crystal, space group, theory, formation enthalpy [eV atom⁻¹], experiment
RuB2, Pmmn, GGA-PBE, -0.28, -
rhombohedral NaNSiO, "R3m, no. 160", LAK, -0.71, -
YScIn2N4, P4mm, GGA-PBEsol, -0.89, -
sphalerite ZnSe, -, PET-OMAD-S (machine-learned potential), -0.67, "formation enthalpy -163 kJ/mol, or -0.845 eV/atom (stilleite)"
tetragonal TaRu2Al, "P4/mmm, no. 123", r²SCAN, -0.76, -
Cr3Si-type Mo3Si, -, GGA-PBE, -0.32, "formation enthalpy -125.2 kJ/mol, or -0.3244 eV/atom (298 K, combustion calorimetry)"
tetragonal TaRuRhTi, "P4mm, no. 99", WC, -0.57, -
SrCaGa8, Cmmm, GGA-PBE, -0.38, -